Calculated properties

Within HSE06, I$_{12}$SiZr$_6$ in R$\bar{3}$ is found to have a computed direct gap E$_g$^dir of 0.36 eV.
Within HSE06, Al$_2$Te$_4$Zn in C222$_1$ is found to have a computed direct gap E$_g$^dir of 2.26 eV.
Within r2SCAN+U, AcCoO$_3$ in Pm$\bar{3}$m is found to have a bulk modulus B of 179 GPa.
Within r2SCAN+rVV10, AgCsHgO$_2$ in C2/c (spin polarisation off) is found to have a density of 7.02 g/cc and an E$_{coh}$ per atom of 2.85 eV atom⁻¹.
Within r2SCAN, Co$_2$Na$_2$O$_7$Si$_2$ in C2 is found to have a computed direct gap E$_g$^dir of 2.18 eV.
Within r2SCAN+U, CrMoO$_4$ in I4$_1$md is found to have a maximum on-site magnetic moment of 2.41 μB and a μ_0M_s of 0.73 T.
GeNb$_3$S$_6$ in P6$_3$/mcm was studied in PBE, where its cell volume per atom equals 20 Å^3/atom. Measurements on GeNb3S6 (P63/mcm) find a volume of 19.47 Å³/atom (diffraction).
Ni$_2$SnSr$_5$ in I4/mcm was studied in r2SCAN, where its density equals 4.29 g/cc, its energy above the lowest-energy combination of other phases equals 91 meV/atom, its E$_{coh}$ per atom equals 2.90 eV atom⁻¹ and its DOS at E$_F$ equals 0.49 per eV per atom.